Calculated properties

| formula | symmetry | case | measured | method | remark | result |
|---|---|---|---|---|---|---|
| monoclinic SO3 | P21/c | +6.75% [001]/[010] shear strain | - | mBEEF | - | strong-absorption onset (α = 10 μm⁻¹) 7.111 eV; optical reflectivity at a wavelength of 589 nm 6.592 %; RI at 589 nm 1.691; extinction coefficient k at 589 nm 0.000; RI at 193 nm 2.016; extinction coefficient k at 193 nm 0.001 |
| tetragonal YLuCr2O8 | I-4m2 | spins antiparallel between neighbouring (001) planes | - | OFR2 | doubtful: it includes the strain energy of another functional's geometry | energy relative to the FM-initialized state 39.00 meV per Cr atom |
| Fe4TiSi3 | P4/mmm | +2% biaxial strain in the (001) plane | - | sX-LDA | - | theoretical energy band gap 0.24 eV |
| rhombohedral HgBiP | R3m | - | - | DFT-PBEsol | - | elastic modulus C44 9.14 GPa; νH 0.323; vL (polycrystal) 2.101 km s⁻¹; isotropic aggregate VS 1.075 km s⁻¹; ΘD (elastic) 121.0 K |
| NaCu2AsSe4 | P-42m | - | - | DFT-PBEsol | - | mean atomic volume 23.2 Å3/atom |
| MoRuCo4 | F-43m | - | - | DFT (LDA) | doubtful | ΔEf -0.01 eV/atom |
| tetragonal CO2 | P42/mnm | P = 4 GPa | CO2 (alpha-CO2 (cubic), Pa-3): highest zone-centre phonon 2344 cm⁻¹ (film, 65 K, infrared transmission spectroscopy) | PBEsol+D3 | without LO-TO splitting | highest-frequency Γ mode without LO–TO splitting 2346 cm⁻¹ |
| tetragonal Ru2CoAl2 | I4/mmm | - | - | PBEsol+SOC | - | magnetic moment per atom 0.54 Bohr magnetons per atom |
| Ge7Si | P-4m2 | +2% uniaxial strain along [100] | - | rev-vdW-DF2 | without LO-TO splitting | highest-frequency Γ mode without LO–TO splitting 364 cm⁻¹ |
| Os4Rh5 | I4/mmm | on the lattice of Os4Pt5 | - | AM05 | - | DOS near EF (about ±0.2 eV) 0.909 states/eV per atom |
| AgCNO | Pnnm | - | - | DFT-r2SCAN | - | theoretical density 4.229 g/cm3; average nearest-neighbor distance ⟨dNN⟩ 1.434 Å; lattice parameter a 6.496 Å; b lattice parameter 11.15 Å; unit-cell parameter c 3.250 Å; O-site bond distance averaged over the first neighbor shell 1.228 Å |
| monoclinic PbGe3SSe3 | Cm | - | - | DFT-r2SCAN | doubtful: it relaxed to a cell whose proportions differ from the given one's by over 8% | bulk modulus 33 GPa |